Task: estimate the M08-SO result for Mg₂HgMnTe₄ (#156) (remark: not the ground state).
Answer: R(589 nm) 16.66 %, real part of the complex refractive index at 589 nm 2.379, 589 nm extinction coefficient 0.000, real part of the complex refractive index at 193 nm 2.493 and 193 nm extinction coefficient 1.185

Q: What does HSE12s give for A15 Zr₃Au?
A: The DOS within ~0.2 eV of E_F is 0.656 states/eV per atom.

Q: What does PBEsol give for ordered Si₀.₅Ge₀.₅ (#115)?
A: The median energy of optical transitions is 3.486 eV.

Q: What does MACE-MPA-0 (machine-learned potential) give for ordered ZnGa₀.₅Al₁.₅O₄ (#8)?
A: The cell volume per atom is 10.3 Å^3/atom.

Q: What does BEEF-vdW give for Nb₈CuNi₃In₁₂ (#166)?
A: The DOS within ~0.4 eV of E_F is 0.584 states/eV per atom.

Q: What does HSE06+D3(BJ) give for Hf4ZrS10 (C2/m) (+1.5% shear strain between [010] and [001])?
A: The calculated E_g is 1.76 eV.

Q: What does PET-OMat-S (machine-learned potential) give for Au₅In (#155)?
A: The isotropic shear modulus μ (Hill approximation) is 17.64 GPa, the isotropic Young's modulus in the Voigt–Reuss–Hill (VRH) scheme is 50.37 GPa, the c11 is 134.9 GPa, the c12 is 109.7 GPa, the c13 is 101.5 GPa and the c33 is 153.9 GPa.

Task: estimate the SevenNet-l3i5+D3(BJ) (machine-learned potential) result for NaMgAsI6 (P312).
Answer: c44 8.12 GPa, polycrystalline Poisson's ratio ν (Hill average) 0.316, v_L (polycrystal) 2.733 km/s, v_t (polycrystal) 1.418 km/s and Debye temperature Θ_D from the average sound velocity 144.2 K

Q: What does r2SCAN give for Mg₃P₂O₈ (#64) (+2% biaxial strain in the (001) plane, other dimensions held)?
A: The mean nearest-neighbour distance is 1.657 Å, the smallest first-neighbour distance of phosphorus is 1.539 Å and the first-shell P bond distance (max.) is 1.592 Å.

Task: estimate the MACE-MPA-0 (machine-learned potential) result for ZrGeSi₂O₈ (#6).
Answer: B_0 231 GPa

Q: What does HSE06 give for SrZnO₂ (#166) (+2% biaxial strain in the (10-10) plane, other dimensions held)?
A: The calculated minimum direct energy gap is 4.263 eV, the hole effective mass (harmonic mean over directions) is 1.424 mₑ, the strain energy E_s is 7.891 meV per atom and the direction-averaged in-plane stress σ_ip (positive for tension) is 3.395 GPa.
Measurements on SrZnO2 (Pnma) find a band gap of 3.95 eV (nanostructure, optical absorption edge).

Q: What does PET-OMat-S (machine-learned potential) give for Pd9InPb2 (P-3m1)?
A: The B_0 is 129 GPa.

Q: What does r2SCAN+D3(BJ) give for ordered HfS₀.₅Te₁.₅ (#12) (+2% biaxial strain in the (100) plane)?
A: The strain energy E_s is 6.667 meV per atom and the direction-averaged in-plane stress σ_ip (positive for tension) is 1.870 GPa.

Q: What does PBEsol give for Ru5Co (Pmmm)?
A: The calculated E_g is 0.00 eV.

Q: What does SOGGA11 give for Ca2SnSiP4 (I-4) (on the lattice of Cd2SnSiP4) (remark: doubtful)?
A: The hole effective mass (harmonic mean over directions) is 1.091 mₑ.

Q: What does HSE06 give for Mg2Sc2O5 (P63/mmc) (-4.5% uniaxial strain along [1-100])?
A: The calculated minimum direct energy gap is 5.103 eV, the strain energy E_s is 11.73 meV per atom and the σ (uniaxial, tension positive) is -6.305 GPa.